* monoclinic Mg$_6$SSe$_5$ (C2/m): HSE mean atomic volume 19.9 A^3/atom
* hexagonal BaAlGaO$_4$ (P6$_3$): HSE mean atomic volume 15.4 A^3/atom
* rhombohedral GdNiPd$_3$In (R3m): GGA-PBEsol mean atomic volume 16.8 A^3/atom
* USiSe (I4/mmm): GGA-PBEsol mean atomic volume 19.6 A^3/atom
* cubic SrAlO$_3$ (Pm$\bar{3}$m): GGA-PBEsol mean atomic volume 10.9 A^3/atom
* 2H-copper aluminum oxide (P6$_3$/mmc): r²SCAN mean atomic volume 9.9 A^3/atom; vs experimental value: volume 9.99 Å³/atom (diffraction)
* RuWPt4Al8 (C2/m): OFR2 mean atomic volume 15.3 A^3/atom
* orthorhombic SrMg$_2$O$_3$ (Immm): r²SCAN mean atomic volume 12.2 A^3/atom
* Na2CdTiO4 (I-4): HSE mean atomic volume 15.1 A^3/atom
* AlGa5PAs2Sb3 (Cm): HSE mean atomic volume 25.3 A^3/atom
* A15 Nb3Al (Pm-3n): LAK mean atomic volume 18.1 A^3/atom
* monoclinic Co$_2$Au$_{10}$In$_3$Sn (Cm): GGA-PBEsol mean atomic volume 17.2 A^3/atom
* orthorhombic IrRh (Pmmn): SevenNet-l3i5 (machine-learned potential) mean atomic volume 14.4 A^3/atom
* orthorhombic ordered CdSn$_2$Se$_{0.5}$S$_{2.5}$ (Amm2): rev-vdW-DF2 mean atomic volume 23.9 A^3/atom
* tetragonal Y$_2$CoNi$_3$Si$_3$Ge (P$\bar{4}$m2): GGA-PBEsol mean atomic volume 14.6 A^3/atom
* Ca2NH (Fd-3m): MS2 mean atomic volume 15.8 A^3/atom; vs experimental value: volume 16.28 Å³/atom (293 K, diffraction)